{"compound": "CaLa2In2", "space_group": "No. 127", "method": "r²SCAN", "rigidity modulus [GPa]": 21.7, "Young's modulus E [GPa]": 55.9, "ν": 0.29, "D_calc [g/cm³]": 5.38, "bulk modulus [GPa]": 43.7, "A^U": 2.3}
{"compound": "SrCrCoP2", "space_group": "No. 119", "method": "r²SCAN", "rigidity modulus [GPa]": 44.7, "Young's modulus E [GPa]": 110, "ν": 0.23, "D_calc [g/cm³]": 4.90, "bulk modulus [GPa]": 67.2, "A^U": 0.86}
{"compound": "27R-SiC", "space_group": "R3m", "expt.": "density = 3.21 g/cm³ (27R); SiC (phase not stated): shear modulus = 168 GPa (298 K), Young's modulus = 480 GPa (whisker), Poisson's ratio = 0.14 (ceramic), bulk modulus = 224 GPa", "method": "r²SCAN", "rigidity modulus [GPa]": 202, "Young's modulus E [GPa]": 468, "ν": 0.16, "D_calc [g/cm³]": 3.22, "bulk modulus [GPa]": 228, "A^U": 0.13}
{"compound": "YSc4S5", "space_group": "No. 71", "method": "r²SCAN", "rigidity modulus [GPa]": 56.8, "Young's modulus E [GPa]": 144, "ν": 0.27, "D_calc [g/cm³]": 3.87, "bulk modulus [GPa]": 104, "A^U": 1.7}
{"compound": "TiNbGaAl", "space_group": "No. 47", "method": "r²SCAN", "rigidity modulus [GPa]": 67.3, "Young's modulus E [GPa]": 174, "ν": 0.30, "D_calc [g/cm³]": 6.16, "bulk modulus [GPa]": 142, "A^U": 2.8}
{"compound": "Cu3Si", "space_group": "Pm-3n", "method": "r²SCAN", "rigidity modulus [GPa]": 37.9, "Young's modulus E [GPa]": 106, "ν": 0.39, "D_calc [g/cm³]": 7.70, "bulk modulus [GPa]": 164, "A^U": 7.7}
{"compound": "Ca2InGaN2", "space_group": "P4mm", "method": "r²SCAN", "rigidity modulus [GPa]": 54.1, "Young's modulus E [GPa]": 133, "ν": 0.23, "D_calc [g/cm³]": 4.76, "bulk modulus [GPa]": 79.3, "A^U": 0.20}
{"compound": "C24H22O4", "space_group": "No. 2", "method": "r2SCAN+rVV10", "rigidity modulus [GPa]": 5.8, "Young's modulus E [GPa]": 15.3, "ν": 0.33, "D_calc [g/cm³]": 1.43, "bulk modulus [GPa]": 11.9, "A^U": 14}
{"compound": "ScNiIrZn", "space_group": "No. 47", "method": "r²SCAN", "rigidity modulus [GPa]": 70.0, "Young's modulus E [GPa]": 184, "ν": 0.32, "D_calc [g/cm³]": 10.6, "bulk modulus [GPa]": 168, "A^U": 0.69}
{"compound": "SrMgAg2Al", "space_group": "No. 119", "method": "r²SCAN", "rigidity modulus [GPa]": 14.7, "Young's modulus E [GPa]": 40.3, "ν": 0.37, "D_calc [g/cm³]": 5.04, "bulk modulus [GPa]": 52.5, "A^U": 1.3}
{"compound": "BiNbF10", "space_group": "No. 2", "method": "r2SCAN+rVV10", "rigidity modulus [GPa]": 11.9, "Young's modulus E [GPa]": 28.8, "ν": 0.21, "D_calc [g/cm³]": 4.62, "bulk modulus [GPa]": 15.2, "A^U": 0.58}
{"compound": "Sc2Ag3Sn3", "space_group": "Pmmm", "method": "r²SCAN", "rigidity modulus [GPa]": 32.3, "Young's modulus E [GPa]": 85.6, "ν": 0.32, "D_calc [g/cm³]": 7.73, "bulk modulus [GPa]": 81.1, "A^U": 0.31}
{"compound": "Ti2Co4GaAl", "space_group": "No. 123", "method": "r²SCAN", "rigidity modulus [GPa]": 117, "Young's modulus E [GPa]": 288, "ν": 0.23, "D_calc [g/cm³]": 7.22, "bulk modulus [GPa]": 175, "A^U": 0.22}
{"compound": "Nb6Mo5Pd", "space_group": "No. 71", "method": "r²SCAN", "rigidity modulus [GPa]": 86.3, "Young's modulus E [GPa]": 229, "ν": 0.33, "D_calc [g/cm³]": 9.50, "bulk modulus [GPa]": 220, "A^U": 0.45}
{"compound": "Gd2HfO5", "space_group": "Pnma", "method": "r²SCAN", "rigidity modulus [GPa]": 63.8, "Young's modulus E [GPa]": 164, "ν": 0.29, "D_calc [g/cm³]": 8.09, "bulk modulus [GPa]": 129, "A^U": 0.22}
{"compound": "half-Heusler VCoGe", "method": "r²SCAN", "rigidity modulus [GPa]": 99.8, "Young's modulus E [GPa]": 256, "ν": 0.28, "D_calc [g/cm³]": 7.41, "bulk modulus [GPa]": 194, "A^U": 0.01}
{"compound": "12H-Na2Ba6Cr2Ru2O17", "method": "r²SCAN", "rigidity modulus [GPa]": 40.1, "Young's modulus E [GPa]": 103, "ν": 0.28, "D_calc [g/cm³]": 5.50, "bulk modulus [GPa]": 79.6, "A^U": 0.16}
{"compound": "Y2Co2NiB6", "space_group": "No. 65", "method": "r²SCAN", "rigidity modulus [GPa]": 153, "Young's modulus E [GPa]": 367, "ν": 0.20, "D_calc [g/cm³]": 6.10, "bulk modulus [GPa]": 206, "A^U": 0.07}
{"compound": "Rh5Zn4Ga", "space_group": "No. 123", "method": "r²SCAN", "rigidity modulus [GPa]": 89.5, "Young's modulus E [GPa]": 234, "ν": 0.31, "D_calc [g/cm³]": 10.5, "bulk modulus [GPa]": 200, "A^U": 0.38}
{"compound": "WMoSe3S", "space_group": "No. 156", "method": "r2SCAN+rVV10", "rigidity modulus [GPa]": 37.9, "Young's modulus E [GPa]": 91.8, "ν": 0.21, "D_calc [g/cm³]": 7.60, "bulk modulus [GPa]": 39.6, "A^U": 4.6}
{"compound": "K2Dy4Cu4Se9", "space_group": "No. 12", "method": "r²SCAN", "rigidity modulus [GPa]": 30.3, "Young's modulus E [GPa]": 75.9, "ν": 0.25, "D_calc [g/cm³]": 6.22, "bulk modulus [GPa]": 50.7, "A^U": 0.24}
{"compound": "Ba3CaTe2O9", "space_group": "P-3m1", "method": "r²SCAN", "rigidity modulus [GPa]": 67.5, "Young's modulus E [GPa]": 170, "ν": 0.26, "D_calc [g/cm³]": 6.14, "bulk modulus [GPa]": 116, "A^U": 0.09}
{"compound": "CuNi4InSe8", "space_group": "F-43m", "method": "r²SCAN", "rigidity modulus [GPa]": 26.8, "Young's modulus E [GPa]": 72.5, "ν": 0.35, "D_calc [g/cm³]": 6.23, "bulk modulus [GPa]": 80.6, "A^U": 0.99}
{"compound": "PbV2O6", "space_group": "No. 12", "expt.": "PbV2O6 (Pnma): density = 5.88 g/cm³; PbV2O6 (Pnma): bulk modulus = 86.1 GPa (synchrotron powder X-ray diffraction under pressure in neon)", "method": "r2SCAN+rVV10", "rigidity modulus [GPa]": 33.0, "Young's modulus E [GPa]": 80.8, "ν": 0.22, "D_calc [g/cm³]": 5.45, "bulk modulus [GPa]": 35.9, "A^U": 3.4}
{"compound": "Na3TeF", "space_group": "Pm-3m", "method": "r²SCAN", "rigidity modulus [GPa]": 23.6, "Young's modulus E [GPa]": 57.2, "ν": 0.21, "D_calc [g/cm³]": 3.52, "bulk modulus [GPa]": 33.0, "A^U": 0.01}
{"compound": "SrYb2O4", "space_group": "Pnma", "expt.": "density = 8.42 g/cm³ (CaFe2O4 type, X-ray density, X-ray diffraction)", "method": "r²SCAN", "rigidity modulus [GPa]": 73.2, "Young's modulus E [GPa]": 185, "ν": 0.26, "D_calc [g/cm³]": 8.42, "bulk modulus [GPa]": 128, "A^U": 0.16}
{"compound": "Fe2Te", "space_group": "No. 164", "method": "r2SCAN+rVV10", "rigidity modulus [GPa]": 23.3, "Young's modulus E [GPa]": 59.0, "ν": 0.26, "D_calc [g/cm³]": 6.96, "bulk modulus [GPa]": 35.2, "A^U": 2.9}
{"compound": "full-Heusler Ni2HfSn", "space_group": "No. 225", "expt.": "density = 11.35 g/cm³ (AlCu2Mn type, powder, X-ray density)", "method": "r²SCAN", "rigidity modulus [GPa]": 56.4, "Young's modulus E [GPa]": 152, "ν": 0.35, "D_calc [g/cm³]": 11.4, "bulk modulus [GPa]": 170, "A^U": 1.3}
{"compound": "Sc3Rh2Pd", "space_group": "P4/mmm", "method": "r²SCAN", "rigidity modulus [GPa]": 50.6, "Young's modulus E [GPa]": 135, "ν": 0.34, "D_calc [g/cm³]": 7.28, "bulk modulus [GPa]": 139, "A^U": 0.15}
{"compound": "Nb3MoRu", "space_group": "Cmcm", "method": "r²SCAN", "rigidity modulus [GPa]": 97.9, "Young's modulus E [GPa]": 257, "ν": 0.31, "D_calc [g/cm³]": 9.53, "bulk modulus [GPa]": 227, "A^U": 0.25}
{"compound": "Ba2Mn(PO4)2", "space_group": "No. 14", "method": "r2SCAN+U", "rigidity modulus [GPa]": 29.3, "Young's modulus E [GPa]": 77.1, "ν": 0.32, "D_calc [g/cm³]": 4.42, "bulk modulus [GPa]": 68.2, "A^U": 0.53}
{"compound": "Ni3TeO6", "space_group": "No. 146", "method": "r2SCAN+U", "rigidity modulus [GPa]": 86.5, "Young's modulus E [GPa]": 224, "ν": 0.29, "D_calc [g/cm³]": 6.36, "bulk modulus [GPa]": 181, "A^U": 0.02}